A sheet of BiNbO6Sn2 (ε_biax = +0.8% in plane) was studied in DFT-HSE06, where its calculated smallest direct gap equals 3.846 eV.

Ni3Pb2S2 (R-3m) (+3% biaxial (0001) strain at constant perpendicular cell length) was studied in DFT-r2SCAN, where its E_strained − E_unstrained equals 12.74 meV per atom and its average in-plane normal stress (+ tensile, − compressive) equals 3.769 GPa.

LiAgTa2O6 (R3) was studied in DFT-PBE, where its electron band mass equals 0.93 m₀.

Within DFT-PBE, AgLiSe (P4/mmm) is found to have a frequency of the lowest Γ-point optical mode (negative values denote imaginary frequencies) of -61.31 cm-1.

Within r²SCAN+rVV10, AsB (P63/mmc) (+0.5% isotropic strain within the (0001) plane) is found to have an E_strained − E_unstrained of 1.265 meV per atom and an average in-plane normal stress (+ tensile, − compressive) of 2.234 GPa.

Within PET-OMAD-S (machine-learned potential), cubic O3PbZr (remark: without LO-TO splitting) is found to have a highest optical phonon frequency at Γ of 535 cm-1.

GeSi11 (P-4m2) (+3.6% isotropic strain within the (001) plane) was studied in DFT-PBE, where its cell volume per atom equals 21.6 Å3/atom.

Within PET-OMAD-S (machine-learned potential), Ag6AlZn (P4/mmm) (remark: without LO-TO splitting) is found to have a highest optical phonon frequency at Γ of 212 cm-1.

Within DFT-PBE, IrNa4O4 (I4/m) (-2.4% uniaxial strain parallel to [110]) is found to have a unit-cell parameter c of 4.804 Å, a ρ of 4.677 g cm⁻³, a mean nearest-neighbour (NN) spacing of 2.097 Å, a minimum first-shell distance around Ir of 1.935 Å, a distance from Ir to its farthest first-shell neighbor of 1.937 Å and an average lateral strain of 0.435 %. Experiment gives unstrained IrNa4O4 (tetragonal, I4/m) a = 7.184, c = 4.725 Å (300 K, powder XRD).

SbB2N3 (Cm) was studied in MACE-MPA-0 (machine-learned potential), where its cell volume per atom equals 15.0 Å3/atom.

Within DFT-r2SCAN, LaZn (Pm-3m) is found to have a cell volume per atom of 26.5 Å3/atom. Experiment gives LaZn (Pm-3m) a volume of 26.37 Å³/atom (diffraction).

AlAs3Ga2 (Cm) (Cm ordering, 50% unlike pairs) was studied in PBE+D3(BJ) (remark: doubtful: it includes the strain energy of another functional's geometry), where its formation energy equals -0.34 eV per atom.